Relaxed structures from a DFT study of interstitial Fe in HfSiO4 (I41/amd)

They can include metastable forms and reference structures, such as a clean host or a free molecule. Learned potentials proposed many of the starting structures, and made any amorphous part.

A periodic cell (FeHf16O64Si16, charge +2), relaxed in r2SCAN with forces of up to 0.27 eV/Å left:
97
Lattice="6.5812 -6.5812 5.9708 6.5812 6.5812 5.9708 -6.5812 -6.5812 5.9708" pbc="T T T"
Fe 1.636 0.109 1.489
O -1.217 -1.708 2.641
O 1.24 -1.491 2.64
Si -0.011 -1.616 3.727
Hf 3.352 1.654 3.736
O 3.323 -0.441 4.127
O 3.295 -2.875 4.152
O 0.052 -2.854 4.771
O -0.032 -0.403 4.807
Hf 0.013 -4.938 5.196
Si 3.289 -1.645 5.227
O -2.101 -4.872 5.537
O 2.055 -4.951 5.643
O 4.469 -4.946 5.62
O 2.053 1.629 5.556
O 4.497 1.654 5.624
O -4.617 -5.128 5.986
O 2.066 -1.644 6.295
O 4.502 -1.646 6.305
Si -3.171 -4.886 6.72
Si 3.269 -4.942 6.724
Hf -0.005 -1.656 6.716
Hf 6.572 -1.643 6.718
Si 3.253 1.639 6.669
Hf 6.446 4.837 6.651
O -0.037 -6.155 7.112
O -0.015 -3.729 7.109
O 6.444 -3.718 7.104
O 6.582 0.417 7.112
O 6.619 2.845 7.117
O 6.328 -6.188 7.158
O -3.055 -6.189 7.759
O 3.311 -6.156 7.804
O -3.171 -3.718 7.815
O 3.287 -3.73 7.809
O 3.26 0.428 7.759
O 3.248 2.849 7.761
Hf 3.269 -8.226 8.21
Si 0.004 -4.942 8.193
Si 6.444 -4.886 8.199
Hf 3.277 -1.657 8.2
Si 6.599 1.624 8.19
Hf -3.173 -8.327 8.268
O -1.174 -8.274 8.627
O 1.23 -8.214 8.616
O 5.341 -1.663 8.635
O 7.779 -1.674 8.61
O -1.229 -1.647 8.614
O 1.206 -1.643 8.621
O 7.891 -5.127 8.931
O 5.367 1.643 9.24
O 1.218 -4.951 9.274
O -1.196 -4.945 9.298
O 7.794 1.62 9.289
O 5.375 -4.873 9.381
Hf 3.333 1.639 9.598
Si 0.037 -8.243 9.71
Hf 3.261 -4.939 9.722
Si 6.569 -1.668 9.7
Si -0.016 -1.645 9.691
Hf 9.852 1.615 9.713
O 3.237 -9.481 10.118
O 3.302 -7.027 10.112
O 3.218 -2.854 10.145
O 9.821 -2.878 10.105
O 3.304 -0.402 10.11
O 9.852 -0.445 10.109
O 0.031 -9.461 10.783
O 0.001 -7.027 10.779
O -0.02 -2.876 10.766
O 6.62 -2.9 10.771
O -0.048 -0.442 10.792
O 6.553 -0.447 10.778
Hf -0.079 -11.508 11.181
Si 3.285 -8.249 11.189
Hf 0.003 -4.968 11.175
Si 9.816 -1.661 11.178
Si 3.284 -1.615 11.189
Hf 6.52 -4.943 11.293
O 2.06 -4.96 11.6
O 4.486 -4.936 11.648
O 2.074 -8.258 12.278
O 4.513 -8.244 12.254
O 4.49 -1.709 12.275
O 11.028 -1.695 12.261
O 8.625 -1.633 12.274
O 2.035 -1.49 12.279
Si 3.256 -4.958 12.698
Hf 6.584 -1.645 12.682
O 6.594 -6.154 13.129
O 6.607 -3.731 13.127
O 3.272 -6.165 13.777
O 3.235 -3.738 13.772
Hf 3.283 -8.223 14.168
Si 6.601 -4.943 14.218
O 7.801 -4.952 15.331
O 5.357 -4.928 15.265

A periodic cell (FeHf16O64Si16, charge +2, atomic moments summing to 2 μB), relaxed in r2SCAN with forces of up to 0.20 eV/Å left:
97
Lattice="6.5812 -6.5812 5.9708 6.5812 6.5812 5.9708 -6.5812 -6.5812 5.9708" pbc="T T T"
Fe 1.643 0.179 1.498
O 1.226 -1.545 2.64
O -1.221 -1.702 2.652
Si -0.011 -1.625 3.736
Hf 3.356 1.671 3.757
O 3.31 -0.432 4.123
O 3.303 -2.865 4.16
O 0.044 -2.851 4.794
O -0.021 -0.401 4.805
Hf 0.027 -4.932 5.206
Si 3.291 -1.632 5.233
O -2.068 -4.858 5.549
O 4.481 -4.936 5.63
O 2.063 1.637 5.577
O 4.502 1.658 5.635
O 2.068 -4.941 5.65
O -4.575 -5.075 5.931
O 2.071 -1.635 6.304
O 4.507 -1.629 6.309
Si -3.145 -4.855 6.717
Si 3.279 -4.934 6.733
Hf 0.002 -1.646 6.728
Hf 6.578 -1.627 6.725
Si 3.262 1.645 6.689
Hf 6.462 4.836 6.674
O -0.027 -6.147 7.125
O -0.007 -3.719 7.126
O 6.459 -3.702 7.113
O 6.59 0.424 7.122
O 6.613 2.845 7.123
O 6.342 -6.16 7.179
O -3.056 -6.161 7.759
O 3.313 -6.147 7.813
O -3.172 -3.702 7.825
O 3.293 -3.719 7.813
O 3.268 0.436 7.778
O 3.257 2.857 7.777
Hf 3.274 -8.221 8.221
Si 0.008 -4.933 8.205
Si 6.431 -4.855 8.222
Hf 3.284 -1.648 8.211
Si 6.6 1.629 8.202
Hf -3.175 -8.327 8.265
O -1.175 -8.26 8.637
O 1.233 -8.207 8.625
O 5.351 -1.651 8.641
O 7.788 -1.665 8.62
O -1.221 -1.629 8.63
O 1.215 -1.634 8.634
O 7.862 -5.075 9.006
O -1.195 -4.937 9.308
O 1.219 -4.941 9.288
O 5.371 1.647 9.251
O 7.8 1.633 9.296
O 5.356 -4.858 9.391
Hf 3.331 1.644 9.622
Si 0.039 -8.231 9.717
Hf 3.26 -4.933 9.734
Si 6.578 -1.658 9.709
Si -0.005 -1.632 9.706
Hf 9.861 1.625 9.719
O 3.246 -9.471 10.131
O 3.302 -7.019 10.122
O 3.242 -2.851 10.144
O 9.834 -2.866 10.118
O 3.308 -0.4 10.133
O 9.86 -0.433 10.122
O 0.032 -9.448 10.79
O 0.007 -7.014 10.787
O -0.017 -2.865 10.779
O 6.623 -2.891 10.778
O -0.023 -0.433 10.816
O 6.565 -0.439 10.788
Hf -0.07 -11.491 11.18
Si 3.29 -8.238 11.2
Hf 0.008 -4.957 11.189
Si 3.297 -1.625 11.202
Si 9.829 -1.649 11.192
Hf 6.534 -4.939 11.289
O 2.067 -4.947 11.614
O 4.496 -4.933 11.659
O 2.079 -8.246 12.289
O 4.517 -8.233 12.268
O 4.507 -1.702 12.286
O 11.042 -1.679 12.272
O 8.635 -1.626 12.284
O 2.06 -1.545 12.298
Si 3.267 -4.952 12.708
Hf 6.593 -1.64 12.691
O 6.6 -6.145 13.131
O 6.611 -3.724 13.132
O 3.276 -6.158 13.787
O 3.254 -3.736 13.787
Hf 3.29 -8.207 14.182
Si 6.605 -4.936 14.22
O 5.365 -4.924 15.274
O 7.805 -4.944 15.332

A periodic cell (FeHf16O64Si16, charge +2, atomic moments summing to 3.9 μB), relaxed in r2SCAN with forces of up to 0.40 eV/Å left:
97
Lattice="6.5812 -6.5812 5.9708 6.5812 6.5812 5.9708 -6.5812 -6.5812 5.9708" pbc="T T T"
Fe 1.639 0.129 1.495
O -1.223 -1.706 2.646
O 1.226 -1.56 2.641
Si -0.016 -1.633 3.734
Hf 3.356 1.676 3.76
O 3.302 -0.43 4.115
O 3.306 -2.864 4.155
O 0.038 -2.854 4.794
O -0.028 -0.406 4.798
Hf 0.023 -4.931 5.204
Si 3.287 -1.629 5.227
O -2.061 -4.846 5.549
O 2.061 -4.941 5.645
O 4.472 -4.924 5.616
O 2.063 1.639 5.578
O 4.498 1.658 5.637
O -4.554 -5.082 5.895
O 2.067 -1.634 6.298
O 4.504 -1.623 6.301
Si -3.14 -4.85 6.716
Si 3.274 -4.932 6.726
Hf -0.003 -1.646 6.724
Hf 6.575 -1.622 6.721
Si 3.259 1.646 6.694
Hf 6.429 4.824 6.663
O -0.029 -6.148 7.125
O -0.013 -3.717 7.126
O 6.477 -3.695 7.107
O 6.586 0.426 7.118
O 6.598 2.844 7.12
O 6.287 -6.141 7.164
O -3.009 -6.141 7.766
O 3.306 -6.148 7.805
O -3.199 -3.695 7.823
O 3.29 -3.718 7.805
O 3.262 0.435 7.782
O 3.252 2.858 7.781
Hf 3.268 -8.221 8.22
Si 0.003 -4.932 8.204
Si 6.417 -4.85 8.214
Hf 3.28 -1.647 8.205
Si 6.59 1.627 8.201
Hf -3.151 -8.341 8.268
O -1.168 -8.264 8.633
O 1.234 -8.206 8.621
O 5.347 -1.65 8.634
O 7.784 -1.655 8.618
O -1.226 -1.623 8.629
O 1.21 -1.634 8.632
O 7.831 -5.082 9.035
O -1.195 -4.923 9.314
O 1.216 -4.941 9.284
O 5.362 1.642 9.251
O 7.795 1.638 9.29
O 5.338 -4.846 9.382
Hf 3.319 1.643 9.638
Si 0.044 -8.229 9.715
Hf 3.255 -4.932 9.728
Si 6.572 -1.654 9.704
Si -0.009 -1.629 9.703
Hf 9.854 1.628 9.714
O 3.241 -9.467 10.128
O 3.3 -7.017 10.117
O 3.239 -2.853 10.135
O 9.825 -2.863 10.115
O 3.306 -0.405 10.133
O 9.852 -0.429 10.12
O 0.033 -9.445 10.785
O 0.006 -7.011 10.781
O -0.029 -2.864 10.775
O 6.618 -2.886 10.773
O -0.024 -0.431 10.816
O 6.559 -0.437 10.785
Hf -0.079 -11.487 11.169
Si 3.287 -8.235 11.197
Hf 0.007 -4.955 11.186
Si 3.292 -1.633 11.196
Si 9.815 -1.647 11.186
Hf 6.538 -4.939 11.264
O 2.064 -4.942 11.611
O 4.496 -4.938 11.65
O 2.075 -8.237 12.283
O 4.512 -8.232 12.266
O 4.5 -1.705 12.284
O 11.026 -1.683 12.268
O 2.051 -1.559 12.29
O 8.625 -1.625 12.28
Si 3.269 -4.954 12.7
Hf 6.59 -1.641 12.683
O 6.598 -6.146 13.119
O 6.607 -3.723 13.12
O 3.272 -6.156 13.782
O 3.26 -3.738 13.781
Hf 3.284 -8.202 14.178
Si 6.599 -4.936 14.206
O 5.361 -4.925 15.264
O 7.795 -4.942 15.322

A periodic cell (FeHf16O64Si16, charge +4, atomic moments summing to 1.9 μB), relaxed in r2SCAN:
97
Lattice="6.5812 -6.5812 5.9708 6.5812 6.5812 5.9708 -6.5812 -6.5812 5.9708" pbc="T T T"
O -1.196 -1.7 2.631
O 1.271 -1.41 2.616
Si -0.002 -1.577 3.731
Hf 3.408 1.675 3.782
O 3.343 -0.44 4.135
O 3.318 -2.875 4.181
O 0.092 -2.828 4.752
O -0.011 -0.364 4.805
Hf 0.032 -4.923 5.197
Si 3.302 -1.632 5.255
O -2.097 -4.853 5.525
O 2.058 1.638 5.531
O 4.473 -4.961 5.646
O 4.509 1.676 5.631
O 2.063 -4.943 5.661
O -4.617 -5.179 6.102
O 2.077 -1.632 6.314
O 4.516 -1.637 6.324
Hf 6.359 4.773 6.628
Si 3.267 -4.929 6.75
Si -3.107 -4.849 6.731
Hf 0.006 -1.647 6.726
Hf 6.579 -1.631 6.741
Si 3.247 1.653 6.662
O -0.047 -6.145 7.117
O -0.008 -3.718 7.108
O 6.433 -3.727 7.097
O 6.594 0.42 7.118
O 6.65 2.843 7.124
O 6.404 -6.207 7.166
Fe -4.918 -6.451 7.434
O 3.246 2.868 7.749
O -3.103 -6.198 7.757
O 3.332 -6.144 7.827
O -3.139 -3.721 7.846
O 3.3 -3.718 7.837
O 3.261 0.447 7.753
Hf 3.262 -8.205 8.232
Si 0.023 -4.93 8.193
Si 6.407 -4.87 8.195
Hf 3.278 -1.642 8.209
Si 6.619 1.618 8.199
Hf -3.097 -8.38 8.339
O 1.243 -8.193 8.623
O 7.778 -1.687 8.622
O -1.231 -1.643 8.618
O 1.209 -1.63 8.631
O -1.144 -8.267 8.654
O 5.339 -1.663 8.652
O 7.931 -5.215 8.793
O 5.387 1.664 9.238
O -1.184 -4.96 9.297
O 1.227 -4.944 9.283
O 7.807 1.619 9.302
O 5.404 -4.87 9.409
Hf 3.364 1.667 9.554
Si 0.075 -8.236 9.734
Hf 3.259 -4.923 9.741
Si 6.567 -1.664 9.715
Si -0.018 -1.633 9.69
Hf 9.845 1.598 9.736
O 3.239 -9.471 10.12
O 3.311 -7.014 10.125
O 9.811 -2.876 10.118
O 3.313 -0.355 10.122
O 9.844 -0.441 10.114
O 3.19 -2.823 10.192
O 0.054 -9.458 10.796
O 0.02 -7.024 10.799
O -0.027 -2.873 10.771
O 6.617 -2.894 10.795
O -0.068 -0.441 10.806
O 6.55 -0.437 10.789
Hf -0.116 -11.491 11.158
Si 3.297 -8.24 11.198
Hf 0.024 -4.985 11.179
Si 9.783 -1.653 11.178
Si 3.302 -1.563 11.193
Hf 6.501 -4.924 11.356
O 2.061 -4.958 11.61
O 4.478 -4.913 11.668
O 2.089 -8.263 12.294
O 4.527 -8.239 12.258
O 4.461 -1.688 12.32
O 10.999 -1.684 12.263
O 8.614 -1.611 12.288
O 2.008 -1.338 12.298
Si 3.248 -4.955 12.714
Hf 6.597 -1.626 12.683
O 6.599 -6.137 13.153
O 6.615 -3.716 13.161
O 3.278 -6.155 13.793
O 3.213 -3.728 13.787
Hf 3.288 -8.206 14.173
Si 6.615 -4.932 14.247
O 5.355 -4.907 15.279
O 7.807 -4.947 15.372

A periodic cell (FeHf16O64Si16, charge +4, atomic moments summing to 3.8 μB), relaxed in r2SCAN with forces of up to 0.13 eV/Å left:
97
Lattice="6.5812 -6.5812 5.9708 6.5812 6.5812 5.9708 -6.5812 -6.5812 5.9708" pbc="T T T"
O -1.224 -1.703 2.619
O 1.237 -1.444 2.607
Si -0.013 -1.592 3.72
Hf 3.38 1.685 3.737
O 3.315 -2.857 4.167
O 3.336 -0.412 4.168
O 0.017 -2.835 4.764
O -0.005 -0.377 4.796
Hf 0.007 -4.944 5.207
Si 3.294 -1.62 5.25
O -2.072 -5.09 5.573
O 2.058 -4.911 5.639
O 4.476 -4.939 5.635
O 2.064 1.692 5.564
O 4.502 1.735 5.628
O -4.623 -5.087 5.954
Si -3.234 -4.213 6.222
O 2.068 -1.649 6.307
O 4.504 -1.644 6.322
Hf 6.447 4.799 6.645
Si 3.262 -4.902 6.718
Hf 0.008 -1.64 6.728
Hf 6.557 -1.602 6.743
Si 3.259 1.702 6.679
O 0.027 -6.17 7.13
O -0.049 -3.724 7.095
O 6.433 -3.692 7.1
O 6.544 0.442 7.112
O 6.655 2.855 7.119
O 6.487 -6.155 7.161
Fe -4.813 -6.314 7.415
O -3.193 -3.623 7.698
O 3.275 0.446 7.731
O -3.174 -6.25 7.848
O 3.309 -6.126 7.787
O 3.289 -3.721 7.83
O 3.268 2.881 7.84
Hf 3.276 -8.144 8.091
Si -0.002 -4.936 8.18
Si 6.431 -4.827 8.213
Hf 3.275 -1.675 8.19
Si 6.603 1.636 8.197
Hf -3.114 -8.375 8.323
O -1.134 -8.255 8.638
O 1.289 -8.269 8.633
O 5.332 -1.651 8.646
O 7.771 -1.665 8.628
O -1.224 -1.627 8.634
O 1.213 -1.641 8.621
O 7.91 -5.075 8.911
O 5.366 1.673 9.239
O -1.212 -4.944 9.276
O 1.21 -4.931 9.274
O 7.792 1.625 9.296
O 5.362 -4.898 9.374
Hf 3.356 1.501 9.549
Si 0.087 -8.228 9.718
Hf 3.246 -4.927 9.731
Si 6.561 -1.664 9.71
Si -0.004 -1.625 9.696
Hf 9.837 1.631 9.722
O 3.302 -7.174 10.03
O 9.835 -2.857 10.07
O 3.292 -0.453 10.073
O 9.848 -0.414 10.118
O 3.216 -2.88 10.186
O 3.193 -9.76 10.813
O 0.072 -9.434 10.801
O 0.011 -7.004 10.771
O -0.001 -2.861 10.776
O 6.599 -2.903 10.773
O -0.034 -0.425 10.804
O 6.559 -0.448 10.79
Hf -0.11 -11.47 11.139
Si 9.82 -1.651 11.147
Hf 0.004 -4.967 11.17
Si 3.299 -1.624 11.206
Si 3.271 -8.154 11.293
Hf 6.523 -4.937 11.315
O 2.064 -5.003 11.594
O 4.474 -4.964 11.639
O 11.04 -1.664 12.228
O 2.055 -8.055 12.345
O 4.523 -8.093 12.305
O 4.49 -1.7 12.304
O 8.64 -1.633 12.254
O 2.043 -1.414 12.292
Si 3.254 -4.953 12.699
Hf 6.586 -1.637 12.668
O 6.61 -6.135 13.134
O 6.596 -3.717 13.127
O 3.286 -6.112 13.823
O 3.213 -3.718 13.757
Hf 3.285 -8.145 14.21
Si 6.611 -4.924 14.219
O 5.362 -4.889 15.267
O 7.815 -4.938 15.329

A periodic cell (FeHf16O64Si16, atomic moments summing to 2 μB), relaxed in r2SCAN with forces of up to 0.15 eV/Å left:
97
Lattice="6.5812 -6.5812 5.9708 6.5812 6.5812 5.9708 -6.5812 -6.5812 5.9708" pbc="T T T"
O -1.213 -1.668 2.653
O 1.229 -1.652 2.676
Si -0.009 -1.654 3.743
Hf 3.336 1.653 3.759
O 3.303 -2.874 4.17
O 3.29 -0.434 4.169
O -0.003 -2.868 4.82
O -0.012 -0.428 4.808
Hf -0.032 -4.938 5.242
Si 3.287 -1.65 5.243
O -2.107 -4.931 5.634
O 2.05 -4.943 5.649
O 4.477 -4.924 5.621
O -4.523 -4.839 5.565
O 2.072 1.638 5.647
O 4.506 1.643 5.652
O 2.066 -1.654 6.313
O 4.505 -1.64 6.317
Si -3.327 -4.935 6.734
Si 3.274 -4.934 6.718
Hf -0.007 -1.647 6.723
Hf 6.58 -1.635 6.723
Si 3.283 1.64 6.728
Hf 6.53 4.893 6.688
O -0.005 -6.151 7.148
O 6.361 -6.122 7.138
O -0.017 -3.718 7.141
O 6.553 -3.692 7.122
O 6.579 0.422 7.141
O 6.569 2.842 7.133
Fe -4.865 -6.498 7.424
O 3.294 -6.148 7.801
O -3.278 -3.713 7.818
O 3.287 -3.718 7.796
O 3.285 0.424 7.804
O 3.287 2.863 7.798
O -2.962 -6.146 7.871
Hf 3.295 -8.223 8.214
Si 0.004 -4.931 8.222
Si 6.55 -4.88 8.219
Hf 3.287 -1.647 8.218
Si 6.573 1.635 8.221
Hf -3.216 -8.287 8.254
O -1.17 -8.247 8.63
O 1.243 -8.219 8.634
O -1.222 -1.633 8.63
O 1.211 -1.648 8.628
O 5.358 -1.637 8.636
O 7.791 -1.647 8.628
O -1.182 -4.903 9.336
O 1.23 -4.933 9.29
O 5.358 -4.889 9.319
O 7.791 -4.933 9.298
O 5.358 1.64 9.298
O 7.787 1.645 9.298
Si 0.033 -8.22 9.711
Hf 3.29 -4.935 9.71
Si -0.005 -1.638 9.704
Si 6.577 -1.642 9.71
Hf 9.85 1.632 9.71
Hf 3.278 1.657 9.706
O 3.304 -9.428 10.102
O 3.3 -7.001 10.126
O 3.294 -2.866 10.111
O 9.863 -2.863 10.125
O 3.28 -0.429 10.133
O 9.854 -0.432 10.119
O -0.003 -9.433 10.784
O 0.013 -7.003 10.787
O -0.02 -2.862 10.777
O 6.59 -2.859 10.787
O 0.001 -0.422 10.784
O 6.572 -0.426 10.791
Hf -0.04 -11.49 11.16
Si 3.294 -8.226 11.196
Hf 0.01 -4.934 11.205
Hf 6.575 -4.932 11.204
Si 3.304 -1.658 11.194
Si 9.845 -1.646 11.197
O 2.072 -4.933 11.617
O 4.504 -4.944 11.62
O 2.072 -8.236 12.271
O 4.507 -8.233 12.277
O 2.067 -1.701 12.261
O 4.513 -1.673 12.277
O 8.636 -1.642 12.277
O 11.054 -1.649 12.275
Si 3.288 -4.956 12.696
Hf 6.583 -1.643 12.694
O 6.566 -6.156 13.098
O 6.572 -3.721 13.099
O 3.277 -6.174 13.768
O 3.3 -3.754 13.787
Hf 3.286 -8.238 14.181
Si 6.567 -4.939 14.173
O 7.783 -4.939 15.24
O 5.352 -4.938 15.259

A periodic cell (FeHf16O64Si16, charge -2), relaxed in r2SCAN with forces of up to 0.22 eV/Å left:
97
Lattice="6.5812 -6.5812 5.9708 6.5812 6.5812 5.9708 -6.5812 -6.5812 5.9708" pbc="T T T"
Fe 1.667 0.13 1.512
O 1.221 -1.698 2.645
O -1.199 -1.615 2.625
Si -0.003 -1.619 3.722
Hf 3.219 1.616 3.659
O 3.302 -2.877 4.17
O 3.279 -0.45 4.189
O -0.024 -2.839 4.806
O 0.048 -0.405 4.798
Hf -0.093 -4.916 5.249
Si 3.294 -1.664 5.252
O -2.186 -4.986 5.645
O 4.479 -4.908 5.605
O 4.508 1.625 5.63
O 2.041 -4.921 5.655
O 2.058 1.577 5.704
O 2.074 -1.671 6.321
O 4.512 -1.652 6.323
Si -3.572 -4.963 6.666
Si 3.288 -4.92 6.703
Hf 6.588 -1.696 6.728
Hf -0.004 -1.627 6.699
Si 3.307 1.623 6.715
Hf 6.532 4.907 6.666
O 6.356 -6.181 7.028
O -0.005 -6.138 7.145
O -0.03 -3.709 7.126
O 6.6 -3.727 7.144
O 6.585 0.403 7.149
O 6.545 2.832 7.118
O 3.295 -6.141 7.779
O -3.3 -3.725 7.775
O 3.321 -3.714 7.801
O 3.339 0.417 7.803
O 3.305 2.865 7.772
O -3.02 -6.186 7.894
Hf 3.313 -8.207 8.192
Si 0.001 -4.917 8.223
Hf 3.295 -1.631 8.222
Si 6.584 1.632 8.213
Hf -3.239 -8.255 8.264
Si 6.876 -4.958 8.261
O -1.172 -8.234 8.632
O 1.249 -8.234 8.642
O 1.216 -1.668 8.605
O -1.218 -1.649 8.604
O 5.36 -1.628 8.636
O 7.791 -1.642 8.653
O 5.48 -4.993 9.275
O -1.186 -4.902 9.324
O 1.251 -4.92 9.267
O 5.37 1.66 9.299
O 7.801 1.665 9.285
O 7.765 -4.364 9.564
Si 0.029 -8.234 9.717
Hf 3.384 -4.921 9.678
Si -0.002 -1.66 9.677
Si 6.564 -1.617 9.726
Hf 9.871 1.633 9.705
Hf 3.281 1.718 9.699
O 3.433 -9.342 10.02
O 3.289 -6.958 10.119
O 9.926 -2.862 10.103
O 3.31 -2.838 10.119
O 3.247 -0.407 10.125
O 9.85 -0.431 10.113
O 0.017 -0.443 10.738
O -0.054 -9.44 10.787
O 0.024 -7.011 10.783
O -0.007 -2.871 10.76
O 6.582 -0.374 10.777
O 6.426 -2.754 10.88
Hf 0.052 -11.533 11.242
Si 3.307 -8.2 11.171
Hf -0.005 -4.947 11.187
Hf 6.583 -4.862 11.198
Si 9.847 -1.658 11.176
Si 3.293 -1.618 11.204
O 2.095 -10.981 11.335
O 2.067 -4.916 11.612
O 4.497 -4.92 11.595
O 2.08 -8.227 12.243
O 4.513 -8.209 12.258
O 2.065 -1.68 12.279
O 8.626 -1.657 12.252
O 11.047 -1.653 12.263
O 4.488 -1.619 12.301
Si 3.284 -4.951 12.684
Hf 6.558 -1.623 12.707
O 6.526 -6.164 13.094
O 6.563 -3.712 13.121
O 3.285 -6.179 13.749
O 3.322 -3.75 13.778
Hf 3.287 -8.277 14.165
Si 6.559 -4.955 14.175
O 7.807 -4.997 15.187
O 5.363 -4.95 15.269

A periodic cell (FeHf16O64Si16, charge -1, atomic moments summing to 1.1 μB), relaxed in r2SCAN with forces of up to 0.15 eV/Å left:
97
Lattice="6.5812 -6.5812 5.9708 6.5812 6.5812 5.9708 -6.5812 -6.5812 5.9708" pbc="T T T"
O 1.225 -1.664 2.646
O -1.22 -1.652 2.652
Si -0.003 -1.618 3.724
Hf 3.27 1.664 3.752
O 3.29 -2.857 4.152
O 3.27 -0.423 4.159
O -0.001 -2.837 4.806
O 0.041 -0.402 4.799
Hf -0.036 -4.907 5.237
Si 3.289 -1.639 5.231
O -4.508 -4.807 5.524
O 2.044 -4.921 5.65
O 4.456 -4.892 5.588
O 4.514 1.639 5.637
O -2.117 -4.928 5.65
O 2.082 1.609 5.704
O 2.08 -1.649 6.313
O 4.51 -1.639 6.301
Si -3.371 -4.909 6.729
Si 3.281 -4.925 6.706
Hf 6.585 -1.682 6.729
Hf 0 -1.622 6.699
Si 3.317 1.635 6.736
Hf 6.513 4.912 6.658
O 6.274 -6.165 7.013
O -0.005 -6.132 7.14
O -0.009 -3.702 7.131
O 6.576 -3.714 7.125
O 6.586 0.411 7.144
O 6.559 2.837 7.114
Fe -5 -6.455 7.363
O -3.087 -6.15 7.842
O 3.295 -6.147 7.777
O -3.266 -3.692 7.807
O 3.32 -3.717 7.794
O 3.334 0.422 7.816
O 3.312 2.864 7.799
Hf -3.252 -8.266 8.241
Hf 3.297 -8.22 8.207
Si 0.014 -4.915 8.22
Si 6.829 -4.95 8.233
Hf 3.297 -1.645 8.212
Si 6.578 1.638 8.209
O -1.192 -8.225 8.637
O 1.233 -8.218 8.629
O 1.224 -1.664 8.609
O -1.217 -1.638 8.596
O 5.361 -1.624 8.626
O 7.794 -1.643 8.654
O 5.474 -4.976 9.276
O -1.189 -4.91 9.312
O 1.254 -4.925 9.274
O 5.367 1.657 9.299
O 7.797 1.667 9.283
O 7.795 -4.466 9.535
Si 0.022 -8.223 9.711
Hf 3.386 -4.937 9.676
Si -0.002 -1.655 9.671
Si 6.563 -1.616 9.72
Hf 9.858 1.649 9.694
Hf 3.284 1.665 9.704
O 3.304 -9.415 10.095
O 3.296 -6.993 10.111
O 3.323 -2.863 10.108
O 9.92 -2.841 10.117
O 3.274 -0.428 10.131
O 9.849 -0.415 10.116
O -0.003 -0.433 10.725
O -0.009 -9.439 10.779
O 0.02 -7.008 10.784
O -0.019 -2.869 10.752
O 6.578 -0.376 10.776
O 6.457 -2.767 10.86
Hf -0.042 -11.515 11.202
Si 3.293 -8.213 11.187
Hf 0.019 -4.944 11.188
Hf 6.592 -4.868 11.193
Si 3.302 -1.654 11.193
Si 9.841 -1.635 11.189
O 2.08 -4.928 11.605
O 4.509 -4.931 11.594
O 2.079 -8.229 12.271
O 4.514 -8.21 12.255
O 2.07 -1.708 12.263
O 11.034 -1.651 12.276
O 4.489 -1.622 12.299
O 8.621 -1.644 12.259
Si 3.295 -4.945 12.677
Hf 6.562 -1.619 12.701
O 6.563 -6.152 13.104
O 6.567 -3.703 13.114
O 3.289 -6.162 13.755
O 3.319 -3.739 13.768
Hf 3.289 -8.228 14.178
Si 6.574 -4.935 14.176
O 7.803 -4.944 15.221
O 5.357 -4.932 15.256

A periodic cell (FeHf16O64Si16, charge +1, atomic moments summing to 2.9 μB), relaxed in r2SCAN with forces of up to 0.18 eV/Å left:
97
Lattice="6.5812 -6.5812 5.9708 6.5812 6.5812 5.9708 -6.5812 -6.5812 5.9708" pbc="T T T"
Fe 1.636 0.029 1.488
O -1.238 -1.705 2.649
O 1.203 -1.672 2.651
Si -0.029 -1.665 3.734
Hf 3.329 1.66 3.743
O 3.278 -0.438 4.114
O 3.299 -2.875 4.152
O 0.009 -2.874 4.809
O -0.027 -0.428 4.789
Hf 0.015 -4.945 5.204
Si 3.279 -1.641 5.218
O 2.061 -4.951 5.636
O -2.054 -4.861 5.564
O 4.474 -4.925 5.608
O 2.064 1.632 5.597
O 4.494 1.638 5.631
O -4.523 -5.008 5.767
O 2.062 -1.645 6.294
O 4.498 -1.633 6.293
Si -3.177 -4.866 6.702
Si 3.276 -4.942 6.714
Hf -0.008 -1.654 6.716
Hf 6.574 -1.635 6.711
Si 3.266 1.634 6.7
Hf 6.482 4.84 6.678
O -0.02 -6.156 7.123
O -0.01 -3.724 7.13
O 6.517 -3.699 7.109
O 6.58 0.409 7.119
O 6.575 2.822 7.11
O 6.288 -6.124 7.152
O 3.293 -6.157 7.795
O -3.015 -6.124 7.765
O -3.243 -3.698 7.809
O 3.283 -3.725 7.789
O 3.266 0.423 7.786
O 3.259 2.848 7.783
Hf -3.208 -8.324 8.241
Hf 3.272 -8.233 8.209
Si -0.004 -4.942 8.204
Si 6.45 -4.865 8.216
Hf 3.281 -1.655 8.2
Si 6.578 1.617 8.199
O -1.182 -8.258 8.622
O 1.228 -8.221 8.619
O 5.35 -1.658 8.624
O 7.786 -1.656 8.616
O -1.225 -1.633 8.625
O 1.211 -1.646 8.624
O 7.795 -5.007 9.152
O 1.212 -4.951 9.282
O -1.202 -4.925 9.309
O 5.355 1.627 9.257
O 7.789 1.63 9.283
O 5.326 -4.861 9.354
Si 0.026 -8.235 9.703
Hf 3.259 -4.946 9.715
Si 6.572 -1.659 9.698
Si -0.006 -1.641 9.7
Hf 3.296 1.635 9.669
Hf 9.856 1.627 9.699
O 3.251 -9.465 10.119
O 3.293 -7.022 10.112
O 3.264 -2.873 10.107
O 9.839 -2.869 10.111
O 3.3 -0.428 10.129
O 9.854 -0.436 10.115
O 0.015 -9.451 10.777
O 0 -7.018 10.774
O -0.026 -2.875 10.766
O 6.604 -2.884 10.77
O -0.005 -0.439 10.805
O 6.561 -0.442 10.778
Hf -0.057 -11.502 11.173
Si 3.282 -8.24 11.191
Hf 0 -4.956 11.188
Hf 6.556 -4.947 11.22
Si 3.303 -1.664 11.184
Si 9.829 -1.654 11.186
O 2.065 -4.951 11.606
O 4.5 -4.953 11.632
O 2.068 -8.237 12.273
O 4.505 -8.24 12.264
O 2.07 -1.672 12.266
O 4.511 -1.704 12.268
O 11.036 -1.678 12.267
O 8.627 -1.64 12.27
Si 3.277 -4.965 12.69
Hf 6.582 -1.653 12.682
O 6.589 -6.158 13.102
O 6.596 -3.733 13.106
O 3.273 -6.173 13.77
O 3.279 -3.759 13.778
Hf 3.281 -8.216 14.175
Si 6.588 -4.947 14.188
O 7.79 -4.95 15.291
O 5.36 -4.944 15.257
